First-principles data

When BaNa2GeSSe3 (Cmc21) is calculated with PET-OMAD-S (machine-learned potential), the formation energy per atom is -1.12 eV atom⁻¹.
We ran BLYP on Pb5S2Se2Te (C2/m, no. 12) (remark: doubtful: it includes the strain energy of another functional's geometry) and found that its formation energy per atom is -0.50 eV atom⁻¹.
When ScGeIO6 (P312, no. 149) is calculated with MACE-MPA-0 (machine-learned potential) (remark: doubtful: the cell's symmetry or starting geometry may have kept it from a lower structure), the formation energy per atom is -1.49 eV atom⁻¹.
When Ni2AgCuIn2 (P-6m2, no. 187) is calculated with HSE06 hybrid DFT, the formation energy per atom is 0.09 eV atom⁻¹.
We ran r2SCAN+SOC on La4Zn4Al3In (Pm) (remark: doubtful: it includes the strain energy of another functional's geometry) and found that its formation energy per atom is -0.50 eV atom⁻¹.
When Sn2LaPt (Cmcm, no. 63) is calculated with DFT (PBEsol), the formation energy per atom is -0.86 eV atom⁻¹.
When Ba3SnS4 (Pmm2) is calculated with DFT-LDA (remark: doubtful: it includes the strain energy of another functional's geometry), the formation energy per atom is -1.76 eV atom⁻¹.
We ran SevenNet-0 (machine-learned potential) on Fe6CoPt2Rh (P4mm, no. 99) and found that its formation energy per atom is -0.13 eV atom⁻¹.
We ran PET-OMAD-S (machine-learned potential) on GeP4S7 (P-3m1) (remark: doubtful: it includes the strain energy of another functional's geometry) and found that its formation energy per atom is -0.05 eV atom⁻¹.
When 3R-InSe is calculated with r2SCAN+D3(BJ), the formation energy per atom is -0.67 eV atom⁻¹. In the lab, InSe (R3m) shows a formation enthalpy of -118 kJ/mol (powder, 298 K, standard enthalpy from Barin's thermochemical tables).
We ran HSE06 hybrid DFT on Fe2Pt2PdMn2Ni (C2/m, no. 12) (remark: doubtful: it relaxed to a cell whose proportions differ from the given one's by over 8%) and found that its formation energy per atom is -0.54 eV atom⁻¹.
We ran HSE06 hybrid DFT on SrMgYTaO6 (F-43m, no. 216) and found that its formation energy per atom is -3.07 eV atom⁻¹.
When MgCoPI (Pmm2, no. 25) is calculated with DFT-LDA (remark: doubtful: it includes the strain energy of another functional's geometry), the formation energy per atom is -0.16 eV atom⁻¹.
When Nb2RuAl3 (P6_3/mmc, no. 194) is calculated with HSE06 hybrid DFT, the formation energy per atom is -0.57 eV atom⁻¹.
We ran TM on YTiVIr2 (I-4m2) and found that its formation energy per atom is -0.58 eV atom⁻¹.
We ran PET-OMat-S (machine-learned potential) on TaFe2 (Fd-3m, no. 227) and found that its formation energy per atom is -0.21 eV atom⁻¹. Measurements on TaFe2 (P63/mmc) find a formation enthalpy of -0.2 eV/atom.